First-principles data

[DFT-r2SCAN] Cr3PdN (Pm-3m) (remark: doubtful): volume per atom = 11.1 A^3/atom
[DFT-r2SCAN] cubic H2Hf: volume per atom = 8.7 A^3/atom [measured: H2Hf (I4/mmm): volume 8.79 Å³/atom (diffraction)]
[DFT (LDA)] IrMoO8Ru2 (Cmm2): volume per atom = 10.4 A^3/atom
[DFT-r2SCAN] Au3InO2 (Pmma): volume per atom = 19.3 A^3/atom
[MACE-MPA-0 (machine-learned potential)] BSb2Sc (Cm): volume per atom = 21.8 A^3/atom
[SevenNet-0 (machine-learned potential)] PbCaTa2O6 (P4/mmm), at 8 GPa: volume per atom = 12.7 A^3/atom
[PBE+D3(BJ)] TiSiS2 (Pmm2): volume per atom = 16.4 A^3/atom
[DFT-PBEsol] cubic BaTiO3 (Pm-3m), +4.5% uniaxial strain along [001]: volume per atom = 12.9 A^3/atom [measured: unstrained BaTiO3 (Pm-3m): volume 12.86 Å³/atom (diffraction)]
[rigid-ion Morse (force field)] GeO6Si2 (C222), 7.5 GPa: volume per atom = 14.1 A^3/atom
[DFT-PBE] NaCl-type LuS: volume per atom = 19.4 A^3/atom [measured: volume 18.85 Å³/atom (diffraction)]
[MACE-MPA-0 (machine-learned potential)] C5Ti4W (R-3m), biaxial ε∥ = +1.6%, (0001) plane: volume per atom = 10.4 A^3/atom
[PET-OMAD-S (machine-learned potential)] Ga4In4SSe6Te (Amm2), [010] axis strained uniaxially by +2%: volume per atom = 25.1 A^3/atom
[DFT-PBE] ReSiTi (P-62m), [0001] axis strained uniaxially by +1%: volume per atom = 14.6 A^3/atom
[DFT (LDA)] cubic CsSnBr3 (Pm-3m): volume per atom = 36.8 A^3/atom
[DFT-PBEsol] Al4CuRh (Cmmm), 10 GPa: volume per atom = 15.1 A^3/atom
[GFN1-xTB (tight binding)] ordered W0.5Mo0.5S2 (R3m), [1-100] axis strained uniaxially by +1.5% (remark: doubtful: it relaxed to a cell whose proportions differ from the given one's by over 8%): volume per atom = 17.3 A^3/atom
[PET-OMat-S (machine-learned potential)] CsCl-type MnZn: volume per atom = 13.6 A^3/atom [measured: volume 14.47 Å³/atom (diffraction)]
[DFT-PBE] Ag3Cu3Ni2 (P-6m2): volume per atom = 14.8 A^3/atom
[DFT-r2SCAN] CsGaO2 (Fd-3m): volume per atom = 18.7 A^3/atom
[DFT-r2SCAN] HfIrSi (P-62m): volume per atom = 15.6 A^3/atom
[MS2] zinc-blende CSn: volume per atom = 16.0 A^3/atom
[rev-vdW-DF2] TaTe4W (P-6m2): volume per atom = 26.2 A^3/atom
[DFT-PBEsol] Sn2Si3 (Imm2): volume per atom = 25.3 A^3/atom
[bond-order (force field)] wurtzite CdSe (P63mc), -1.5% uniaxial strain along [0001]: volume per atom = 27.5 A^3/atom [measured: unstrained CdSe (P63mc): volume 28.05 Å³/atom (diffraction)]